Computed values

At the MACE-MPA-0 (machine-learned potential) level, MnAg2Sn [Fm-3m] shows a second-order elastic constant C11 of 63.62 GPa, a second-order elastic constant C12 of 78.36 GPa and a second-order elastic constant C44 of 34.63 GPa.
At the LDA (VWN) level, Zr2TiVSi8 [P2] shows an electronic density of states near the Fermi level (within about 0.4 eV) of 0.316 states/eV per atom.
At the PBE level, AsCuS2 [P3m1] shows a ΔH_f of -0.11 eV per atom.
At the PET-OMat-S (machine-learned potential) level, IrCo [R-3m] (+1.6% uniaxial strain along [11-20]) (remark: not the ground state) shows a V/N of 13.0 Å^3/atom.
According to PBEsol, hexagonal La2O3 (under biaxial strain of +1.5% in the (10-10) plane, other dimensions fixed) has a mean NN distance of 2.433 Å, a shortest La nearest-neighbour distance of 2.364 Å and a longest La bond length in the first coordination shell of 2.743 Å.
According to r2SCAN, CoPdSbAs [Pmm2] (under biaxial strain of +2.4% in the (001) plane, other dimensions fixed) (remark: doubtful: the k-mesh, or the interpolation on it, may be too coarse) has an electronic density of states near the Fermi level (within about 0.2 eV) of 0.595 states/eV per atom.
According to GW (G0W0 from PBE), PbSrTi2O6 [P4mm] has a theoretical band gap of 3.31 eV. When Pb0.5Sr0.5TiO3 (alloy) is measured, the optical gap is 3.55 eV (film).
According to r2SCAN, TaPt3 [Pmmn] (-2% biaxial strain parallel to (001)) has a V/N of 15.3 Å^3/atom. When unstrained TaPt3 (Pmmn) is measured, the volume is 15.39 Å³/atom (diffraction).
At the PBE+D3(BJ) level, TaPtSe4 [P2/m] (pressurized to 6 GPa) shows an a of 5.425 Å, a unit cell dimension b of 3.557 Å, a cell length c of 6.088 Å, a density of 9.781 g/cm³, a mean NN distance of 2.538 Å and a Ta-site bond length averaged over the 6 nearest neighbours of 2.566 Å.
At the RPBE level, bcc Fe shows an electronic density of states near the Fermi level (within about 0.2 eV) of 0.998 states/eV per atom, a mean Fermi velocity ⟨v_F⟩ of 3.735 10⁵ m/s, a spin polarization P close to the Fermi level of 40.52 % and a highest spin moment of any atom of 2.304 Bohr magnetons. Experiment gives it an ordered moment of 2.18 μB (for Fe, net of 3d and 4s parts, neutron diffraction).
According to PET-MAD-S 1.6 (machine-learned potential), Cu3In [Pm-3m] has a V/N of 13.8 Å^3/atom.
At the GW (G0W0 from PBE) level, CsCl-type CsBr shows a theoretical band gap of 6.37 eV. Experimentally, it has a band gap of 7.3 eV.
At the GLLB-SC level, Mg2GeO4 [Fd-3m] shows a theoretical band gap of 6.09 eV. Experimentally, Mg2GeO4 (spinel, Fd-3m) has an optical gap of 5.1 eV (film, spectroscopic ellipsometry).
At the LDA level, GeSi6 [R3m] (under biaxial strain of +2% in the (0001) plane, other dimensions fixed) shows a hole effective mass (harmonic mean over directions) of 0.197 mₑ, an energy difference ΔE with respect to the unstrained lattice of 11.40 meV atom⁻¹ and an average of the two in-plane principal stresses (tension taken as positive) of 4.311 GPa.
According to PET-OMAD-S (machine-learned potential), SrBaPb2S6 [I-42m] (pressurized to 2 GPa) has a V/N of 26.7 Å^3/atom.
According to PBE, MgNb2O6 [P-42_1m] (uniaxially strained by +0.75% along [110]) has a theoretical band gap of 2.52 eV. In the lab, unstrained MgNb2O6 (Pbcn) shows an optical gap of 4.2 eV (single crystal, 15 K, optical absorption edge).